- monoclinic MgGa₄O₇ in #15, at 600 K: r2SCAN lattice thermal conductivity 3.4 W/(m K), isotopically pure lattice thermal conductivity 3.4 W/(m K), lattice thermal conductivity in 100 nm grains 2.8 W/(m K), lattice thermal diffusivity 1.1 mm²/s, isochoric heat capacity 3.08 MJ/(m³ K), heat capacity weighted anharmonic linewidth percent of frequency 3.2
- ZnMn2O6 in P-31m, at 600 K: r²SCAN+U (remark: metallic, and in good metals electrons carry most of the heat; the lattice part leaves out scattering by electrons, so may be too high) lattice thermal conductivity 3.4 W/(m K), isotopically pure lattice thermal conductivity 3.4 W/(m K), lattice thermal conductivity in 100 nm grains 2.9 W/(m K), lattice thermal diffusivity 0.87 mm²/s, isochoric heat capacity 3.94 MJ/(m³ K), heat capacity weighted anharmonic linewidth percent of frequency 5.1
- ZrSe2S in P21/m, at 300 K: r²SCAN+rVV10 lattice thermal conductivity (a) 6.3 W/(m K), lattice thermal conductivity (b) 14 W/(m K), lattice thermal conductivity (c) 1.3 W/(m K)
- hexagonal Ba₅Ru₂O₉Br₂ in #194, at 300 K: r2SCAN lattice thermal conductivity 1.2 W/(m K), isotopically pure lattice thermal conductivity 1.2 W/(m K), lattice thermal conductivity in 100 nm grains 1.1 W/(m K), lattice thermal diffusivity 0.73 mm²/s, isochoric heat capacity 1.67 MJ/(m³ K), heat capacity weighted anharmonic linewidth percent of frequency 2.6
- tetragonal Ba₂CuHgO₄ in #123, at 300 K: r2SCAN lattice thermal conductivity (a) 4.2 W/(m K), lattice thermal conductivity (b) 4.2 W/(m K), lattice thermal conductivity (c) 2.7 W/(m K)
- hexagonal La₄MnSi₃O₁₃ in #173, at 600 K: r²SCAN+U lattice thermal conductivity 1.3 W/(m K), isotopically pure lattice thermal conductivity 1.3 W/(m K), lattice thermal conductivity in 100 nm grains 1.2 W/(m K), lattice thermal diffusivity 0.47 mm²/s, isochoric heat capacity 2.80 MJ/(m³ K), heat capacity weighted anharmonic linewidth percent of frequency 6.0
- monoclinic Cu₂CdGeTe₂Se₂ in #5, at 300 K: r²SCAN+rVV10 lattice thermal conductivity 3.7 W/(m K), isotopically pure lattice thermal conductivity 3.8 W/(m K), lattice thermal conductivity in 100 nm grains 1.9 W/(m K), lattice thermal diffusivity 2.4 mm²/s, isochoric heat capacity 1.57 MJ/(m³ K), heat capacity weighted anharmonic linewidth percent of frequency 2.4
- triclinic ZnAl₂Te₂Se₂ in #1, at 300 K: r²SCAN+rVV10 lattice thermal conductivity 7.5 W/(m K), isotopically pure lattice thermal conductivity 7.8 W/(m K), lattice thermal conductivity in 100 nm grains 3.7 W/(m K), lattice thermal diffusivity 5.3 mm²/s, isochoric heat capacity 1.42 MJ/(m³ K), heat capacity weighted anharmonic linewidth percent of frequency 0.76
- rhombohedral CsTmS₂ in #166, at 300 K: r²SCAN+rVV10 lattice thermal conductivity (a) 4.8 W/(m K), lattice thermal conductivity (b) 4.8 W/(m K), lattice thermal conductivity (c) 3.1 W/(m K)
- HfNBr in Pmmn, at 600 K: r²SCAN+rVV10 lattice thermal conductivity (a) 6.7 W/(m K), lattice thermal conductivity (b) 5.7 W/(m K), lattice thermal conductivity (c) 0.45 W/(m K)
- Y2NiB4O10 in P21/c, at 300 K: r²SCAN+U lattice thermal conductivity 12 W/(m K), isotopically pure lattice thermal conductivity 12 W/(m K), lattice thermal conductivity in 100 nm grains 6.8 W/(m K), lattice thermal diffusivity 4.5 mm²/s, isochoric heat capacity 2.70 MJ/(m³ K), heat capacity weighted anharmonic linewidth percent of frequency 0.92
- tetragonal MgIrTaO₆ in #102, at 600 K: r2SCAN lattice thermal conductivity 4.5 W/(m K), isotopically pure lattice thermal conductivity 4.5 W/(m K), lattice thermal conductivity in 100 nm grains 3.2 W/(m K), lattice thermal diffusivity 1.3 mm²/s, isochoric heat capacity 3.43 MJ/(m³ K), heat capacity weighted anharmonic linewidth percent of frequency 3.9
- 3R-MoTe₂, at 300 K: r²SCAN+rVV10 lattice thermal conductivity 18 W/(m K), isotopically pure lattice thermal conductivity 19 W/(m K), lattice thermal conductivity in 100 nm grains 8.7 W/(m K), lattice thermal diffusivity 12 mm²/s, isochoric heat capacity 1.52 MJ/(m³ K), heat capacity weighted anharmonic linewidth percent of frequency 0.41 [observed: MoTe2 (P63/mmc): thermal conductivity 2.5 W/(m K) (single crystal, along c, 300 K, TDTR)]
- monoclinic ordered Ba₁.₅Sr₀.₅MgSi₂O₇ in #8, at 300 K: r2SCAN lattice thermal conductivity 2.7 W/(m K), isotopically pure lattice thermal conductivity 2.7 W/(m K), lattice thermal conductivity in 100 nm grains 2.0 W/(m K), lattice thermal diffusivity 1.4 mm²/s, isochoric heat capacity 1.97 MJ/(m³ K), heat capacity weighted anharmonic linewidth percent of frequency 2.2
- tetragonal Y₂VO₄(AsO₄) in #119, at 600 K: r2SCAN lattice thermal conductivity 4.8 W/(m K), isotopically pure lattice thermal conductivity 4.8 W/(m K), lattice thermal conductivity in 100 nm grains 3.9 W/(m K), lattice thermal diffusivity 1.7 mm²/s, isochoric heat capacity 2.84 MJ/(m³ K), heat capacity weighted anharmonic linewidth percent of frequency 3.5
- cubanite (CuFe₂S₃), at 300 K: r2SCAN lattice thermal conductivity (a) 6.6 W/(m K), lattice thermal conductivity (b) 6.6 W/(m K), lattice thermal conductivity (c) 6.7 W/(m K)